Formula; Symmetry; Case; Method; Remark; Result; measured
Nb2ZrGeO8; I-42m, no. 121; -; revTPSS; -; density of states N(E) averaged over approximately EF ± 0.4 eV 0.484 states/eV per atom; -
ZrHf4Co; P4/mmm, no. 123; -; r²SCAN+rVV10; -; density of states N(E) averaged over approximately EF ± 0.2 eV 1.006 states/eV per atom; -
xenon; P63/mmc, no. 194; pressure: 3 GPa; rVV10; -; hole effective mass (harmonic mean over directions) 0.887 mₑ; -
VFeGa; I4mm; -; rSCAN; doubtful: it includes the strain energy of another functional's geometry; ΔEf -0.1 eV atom⁻¹; -
CePt2Zn3; P6/mmm, no. 191; ε_biax = -2% in the (0001) plane; PBEsol+SOC; -; magnetic moment 0.0 μ_B/atom; -
tin; R-3m, no. 166; -; rev-vdW-DF2; -; average volume per atom 29 A^3/atom; Sn (I41/amd): volume 27.06 Å³/atom (298 K, diffraction)
Y4PtAl3; Pmm2, no. 25; ε_biax = -4.5% in the (010) plane; hybrid DFT (HSE06); -; density of states N(E) averaged over approximately EF ± 0.2 eV 0.515 states/eV per atom; -
SnBi4S7; Cm, no. 8; uniaxially strained by -4.5% along [100]; GLLB-SC; -; hole effective mass (harmonic mean over directions) 0.406 mₑ; -